Computed values

* Na2YTlBr6 in R3: HSE06 theoretical width of the largest electronic gap close to EF 4.950 eV, theoretical highest occupied to lowest unoccupied eigenvalue gap 4.950 eV
* SnWTe4 in P1: LDA theoretical VBM–CBM gap 0.0 eV
* CsRb2Au3As2 in C2/m: PET-MAD-S 1.6 (machine-learned potential) mean atomic volume 31 Å^3/atom
* W2Ta2C3Si in C2/m, (010) surface plane, 7.7 Å slab: PBEsol WF 4.5 eV
* Au2Ni, (001) slab, ~13 Å thick, outermost Au replaced by Cu: PBEsol total magnetic moment per atom 0.1 μB per atom
* CuAgHPS4 in P1: PET-OMat-S (machine-learned potential) Hill-averaged shear modulus GH 18.46 GPa, E_Hill 46.32 GPa, max. Γ phonon freq. (computed cell) 2468 1/cm, Ag2HPS4–Cu2HPS4 mixing energy (P1 endmembers as reference) -0.213 meV/atom, isotropic Poisson ratio (VRH) 0.255, polycrystalline longitudinal elastic wave velocity vl 3.927 km s⁻¹
* Na3Sr2CaSb2Bi in Amm2, (010) surface plane, 7.0 Å slab: vdW-DF2 CBM depth below vacuum 3.2 eV
* ordered Ta0.5Nb0.5NiAl2 in Cm, (010) surface plane, 9.4 Å slab: rev-vdW-DF2 density of electronic states g(E) within roughly 0.2 eV on either side of the Fermi level 0.750 states/eV per atom
* Cd8Zn2SeS7Te2 in C2: HSE06 (remark: doubtful: it includes the strain energy of another functional's geometry) Cd4ZnS4Te–Cd4ZnSe4Te mixing energy (Imm2 endmembers as reference) 0.959 meV/atom
* Ni3PdCo3 in I4mm, (100) surface plane, 5.0 Å slab: r2SCAN surface energy γ 2.2 J/m^2
* MgAl2GeN4 in Pm, As substituting for N (next to 1 Al, 1 Ge and 2 Mg), 1 in 16: r2SCANh theoretical width of the largest electronic gap close to EF 1.894 eV, theoretical highest occupied to lowest unoccupied eigenvalue gap 1.894 eV
* Ba5Ag2Sn in Fmmm, neutral Ba vacancy (site 1 of 3), 32-atom cell: LDA density of electronic states g(E) within roughly 0.4 eV on either side of the Fermi level 0.820 states/eV per atom
* Ti3Ir2NiAl3 in P-62m, neutral Al-on-Ti antisite, 27-atom cell: r2SCAN (remark: doubtful: the average over energy may be far from the value at the Fermi level itself, and can even change the other way) density of electronic states g(E) within roughly 0.4 eV on either side of the Fermi level 0.412 states/eV per atom
* CrSrF6 in R-3m: MACE-MPA-0 (machine-learned potential) mean atomic volume 14 Å^3/atom; vs observed: volume = 12.52 Å³/atom (diffraction)
* Pd6SnBi2 in Cm, As substituting for Sn, 1 in 4: r2SCAN+D3(BJ) (remark: doubtful) substitution energy 1.2 eV
* 3R-CuLaO2, Cd substitutional on Cu (CdCu), 25% Cd substitution: HLE17 total spin magnetic moment of the cell 1 Bohr magnetons, largest atomic spin magnetic moment 0.188 Bohr magnetons
* Na5HCl4 in I4/mmm, neutral interstitial F atom (F_i), supercell of 30 atoms: r2SCAN+D3(BJ) total spin magnetic moment of the cell 1 Bohr magnetons, largest atomic spin magnetic moment 0.271 Bohr magnetons
* SbSe2 in R-3m, 2D sheet, 1-layer slab: r2SCAN+rVV10 density of electronic states g(E) within roughly 0.2 eV on either side of the Fermi level 0.645 states/eV per atom
* ordered AlP0.4As0.2Sb0.4 in Imm2, (100) surface plane, 4.1 Å slab: TASK CBM depth below vacuum 3.1 eV
* GaTa6Sb in Pm-3: HSE06 density of electronic states g(E) within roughly 0.4 eV on either side of the Fermi level 0.801 states/eV per atom
* TiIrCoSi in F-43m, (110) surface, 10.4 Å film: LDA (remark: not the ground state) density of electronic states g(E) within roughly 0.2 eV on either side of the Fermi level 0.682 states/eV per atom, near-EF spin polarization 11.65 %, largest atomic spin magnetic moment 1.051 Bohr magnetons
* La2Ir3CuP4 in P-4m2, neutral B interstitial, 30-atom cell: PBEsol maximum host-atom displacement 0.519 angstrom
* ZnBeS2 in Pna21, Cu substitutional on Zn (CuZn), 1 in every 8 substituted: r2SCAN total spin magnetic moment of the cell 1 Bohr magnetons, largest atomic spin magnetic moment 0.412 Bohr magnetons
* PbSnK4Se2Te2 in Pm: GW (G0W0@PBEsol) theoretical VBM–CBM gap 1.8 eV